Computed values

crystal, symmetry, system, functional, result, experiment
NbP, I41md, "(110) surface, 7.0 Å film", DFT-LDA, theoretical band gap 0.00 eV, "bulk NbP (non-centrosymmetric tetragonal, I41md): band gap 0 eV (metallic, no gap)"
orthorhombic Hf3TiN4, "Pmm2, No. 25", "neutral vacancy on the Hf sublattice (site 1 of 3), 32 atoms/cell", DFT (PBE), electronic density of states near the Fermi level (within about 0.4 eV) 0.295 states/eV per atom, -